DFT results

compound  space group  case  functional  volume [Å3/atom]  observed
K2CuF4  P21/c  -  r2SCAN meta-GGA  16.0  K2CuF4 (I4/mmm): volume = 15.64 Å³/atom (diffraction)
Sr2HfZrO6  Pmna  -  MACE-MPA-0+D3(BJ) (machine-learned potential)  13.9  -
Ni3Sn2Sb2  Cm  +1.5% biaxial strain in the (001) plane  MACE-MPA-0 (machine-learned potential)  18.9  -
Zn3CdS2SeTe  Cm  +0.5% biaxial strain in the (001) plane  r2SCAN meta-GGA  24.1  -
NbWSSe3  P3m1  +2% biaxial strain in the (0001) plane  GFN1-xTB (tight binding)  18.5  -
YSc2N3  P4/mmm  -1.5% biaxial strain in the (100) plane  PET-MAD-S 1.6 (machine-learned potential)  12.2  -
Zr2VN3  C2/m  +1% biaxial strain in the (001) plane  MACE-MPA-0 (machine-learned potential)  11.5  -
BaFe2S3  Cmcm  -  DFT (PBEsol)  19.0  volume = 21.70 Å³/atom (diffraction)